{"formula": "strontium gallium tantalate (Sr2GaTaO6)", "sg": "I4/m, #87", "experiment": "a = 5.577 Å (X-ray powder diffraction)", "xc": "DFT (PBEsol)", "unit-cell parameter a [angstrom]": 5.549, "cell parameter along the c axis [angstrom]": 7.935, "calculated density [g/cm3]": 7.093, "mean NN distance [angstrom]": 2.106}
{"formula": "chalcopyrite CuGaS2", "sg": "I-42d", "experiment": "a = 5.36, c = 10.49 Å (tetragonal), density = 4.45 g/cm³ (single crystal)", "xc": "HSE06 hybrid DFT", "unit-cell parameter a [angstrom]": 5.360, "cell parameter along the c axis [angstrom]": 10.52, "calculated density [g/cm3]": 4.338, "mean NN distance [angstrom]": 2.298, "d_min(S–first shell) [angstrom]": 2.290, "maximum first-shell bond length around sulfur [angstrom]": 2.324}
{"formula": "HfMnRhCo", "sg": "F-43m, #216", "xc": "r2SCAN meta-GGA", "unit-cell parameter a [angstrom]": 6.194, "calculated density [g/cm3]": 11.05, "mean NN distance [angstrom]": 2.682}
{"formula": "indium monotelluride (InTe)", "sg": "Fm-3m, #225", "experiment": "a = 6.154 Å; InTe (tetragonal, I4/mcm): density = 6.29 g/cm³", "xc": "DFT (PBEsol)", "unit-cell parameter a [angstrom]": 6.160, "calculated density [g/cm3]": 6.890, "mean NN distance [angstrom]": 3.080}
{"formula": "Cr2TiTe2Se2", "sg": "Cm, #8", "case": "uniaxial strain ∥ [100]: -0.5%", "xc": "DFT (PBEsol)", "unit-cell parameter a [angstrom]": 13.54, "cell length b [angstrom]": 3.710, "cell parameter along the c axis [angstrom]": 6.656, "calculated density [g/cm3]": 6.413, "mean NN distance [angstrom]": 2.565, "d_min(Ti–first shell) [angstrom]": 2.544}
{"formula": "Sb2STe2", "sg": "Cm, #8", "xc": "r2SCAN+D3(BJ)", "unit-cell parameter a [angstrom]": 15.05, "cell length b [angstrom]": 4.098, "cell parameter along the c axis [angstrom]": 9.827, "calculated density [g/cm3]": 5.843, "mean NN distance [angstrom]": 2.710, "β angle of the conventional unit cell [degrees]": 95.35}
{"formula": "Sr3Mg2Ag2Bi4", "sg": "P-3m1, #164", "case": "(0001) biaxial strain, ε = -1.2%", "xc": "r2SCAN meta-GGA", "unit-cell parameter a [angstrom]": 4.811, "cell parameter along the c axis [angstrom]": 16.84, "calculated density [g/cm3]": 6.705, "mean NN distance [angstrom]": 3.026, "d_min(Bi–first shell) [angstrom]": 2.779, "maximum first-shell bond length around bismuth [angstrom]": 2.963}
{"formula": "MgCd2S3", "sg": "P3m1, #156", "xc": "DFT (PBEsol)", "unit-cell parameter a [angstrom]": 4.086, "cell parameter along the c axis [angstrom]": 9.973, "calculated density [g/cm3]": 3.977, "mean NN distance [angstrom]": 2.484}